Calculated properties

| crystal | space group | system | theory | remark | result | experimental value |
|---|---|---|---|---|---|---|
| beta-MnO2 | - | (001)-plane biaxial strain: -0.5% | HSE06 hybrid DFT | - | largest local spin magnetic moment μ_spin 2.516 μB | unstrained MnO2 (rutile, P42/mnm): ordered moment = 2.34 μB (for Mn, neutron scattering) |
| VCoSr2O6 | No. 123 | under 8 GPa | DFT (PBEsol) | doubtful | largest local spin magnetic moment μ_spin 1.432 μB | - |
| FeMnBa2O5 | No. 69 | - | PBE+U | - | largest local spin magnetic moment μ_spin 4.120 μB | - |
| V7SbO12 | No. 12 | - | r2SCAN meta-GGA | - | largest local spin magnetic moment μ_spin 2.050 μB | - |
| CoAu2SiO4 | No. 7 | - | r2SCAN meta-GGA | - | largest local spin magnetic moment μ_spin 2.670 μB | - |
| MnBr2 | P-3m1 | - | DFT (PBE) | not the ground state | largest local spin magnetic moment μ_spin 4.471 μB | ordered moment = 5 μB (trigonal, for Mn, 1.35 K) |
| MnCs2Te2 | No. 72 | under uniaxial strain of -3% in the [010] direction | r2SCAN meta-GGA | - | largest local spin magnetic moment μ_spin 4.389 μB; elastic strain energy 3.491 meV per atom; σ_uniaxial (tensile > 0) -0.837 GPa | - |
| Mo3ZnLa2O10 | No. 119 | - | DFT (PBE) | doubtful | largest local spin magnetic moment μ_spin 0.634 μB | - |
| VTiO3 | No. 161 | - | PBE+U | - | largest local spin magnetic moment μ_spin 2.427 μB | - |
| WNiSrBaO6 | No. 216 | under uniaxial strain of +1.6% in the [001] direction | HSE06 hybrid DFT | - | largest local spin magnetic moment μ_spin 1.746 μB | - |
| TiTe | No. 216 | - | DFT (PBEsol) | - | largest local spin magnetic moment μ_spin 1.589 μB; energy relative to the NiAs-type phase 621.1 meV per atom | - |
| VZrSe2Te2 | - | 2D slab, ε_biax = +1.6% in plane | HSE06 hybrid DFT | - | largest local spin magnetic moment μ_spin 1.805 μB | - |
| V2MnCsO7 | No. 13 | - | PBE+U | - | largest local spin magnetic moment μ_spin 3.880 μB | - |
| Y5V2O12 | C2/m | - | PBE+U | - | largest local spin magnetic moment μ_spin 0.570 μB | - |
| HfTiV2O8 | Pm | - | HSE03 | - | largest local spin magnetic moment μ_spin 0.971 μB | - |
| PbRuBa2O6 | No. 123 | under uniaxial strain of +1.2% in the [100] direction | DFT (PBEsol) | - | largest local spin magnetic moment μ_spin 1.898 μB; elastic strain energy 1.100 meV per atom; σ_uniaxial (tensile > 0) 2.328 GPa | - |
| FePS3 | No. 12 | (001)-plane biaxial strain: +1.2% | rev-vdW-DF2 | not the ground state | largest local spin magnetic moment μ_spin 3.131 μB; elastic strain energy 2.379 meV per atom; mean biaxial stress (tension positive) 1.801 GPa | unstrained FePS3 (monoclinic layered, C2/m): ordered moment = 4.52 μB (single crystal, for Fe, 2 K, single-crystal neutron diffraction) |
| MnRbCsO3 | No. 64 | - | r2SCAN meta-GGA | - | largest local spin magnetic moment μ_spin 2.830 μB | - |
| Ti3NbO8 | No. 12 | (001)-plane biaxial strain: +1.5% | DFT (PBE) | - | largest local spin magnetic moment μ_spin 0.190 μB; elastic strain energy 4.313 meV per atom; mean biaxial stress (tension positive) 4.419 GPa | - |
| FeCsS2 | No. 71 | (001)-plane biaxial strain: +1.5% | DFT (PBE) | - | largest local spin magnetic moment μ_spin 2.843 μB; elastic strain energy 1.878 meV per atom; mean biaxial stress (tension positive) 0.620 GPa | - |
| CoNa2GeO4 | No. 31 | (100)-plane biaxial strain: +2% | DFT (PBEsol) | - | largest local spin magnetic moment μ_spin 2.495 μB; elastic strain energy 4.373 meV per atom; mean biaxial stress (tension positive) 2.835 GPa | unstrained CoNa2GeO4 (phase not stated): ordered moment = 3 μB (for Co, 1.2 K) |
| MnCdCl4 | - | 2D slab | DFT (PBE) | - | largest local spin magnetic moment μ_spin 4.469 μB | - |
| FeMn2Sc3O9 | No. 2 | - | r2SCAN meta-GGA | - | largest local spin magnetic moment μ_spin 4.110 μB | - |
| MnPbCl2I2 | - | 2D slab, ε_biax = +4.8% in plane | PBEsol+U | - | largest local spin magnetic moment μ_spin 4.651 μB | - |
| Ba4V3O10 | Fmm2 | - | r2SCAN meta-GGA | - | largest local spin magnetic moment μ_spin 1.050 μB | - |
| FeNi2Rb5O6 | No. 122 | - | PBE+U | - | largest local spin magnetic moment μ_spin 4.110 μB | - |
| MnBiO3 | No. 12 | - | rev-vdW-DF2 | - | largest local spin magnetic moment μ_spin 2.525 μB | MnBiO3 (monoclinic perovskite, C2): ordered moment = 3.2 μB (for Mn, 20 K, neutron powder diffraction) |
| InVO3 | R32 | - | HSEsol | - | largest local spin magnetic moment μ_spin 1.565 μB | - |
| WCr6O12 | No. 148 | - | r2SCAN meta-GGA | - | largest local spin magnetic moment μ_spin 2.920 μB | - |
| cubic CoLaO3 | - | - | LDA+U | doubtful | largest local spin magnetic moment μ_spin 0.000 μB | - |
| TaZnNdCaO6 | No. 216 | - | DFT (PBE) | - | largest local spin magnetic moment μ_spin 2.975 μB | - |
| FeBiLaScO6 | No. 146 | - | DFT (PBE) | - | largest local spin magnetic moment μ_spin 3.921 μB | - |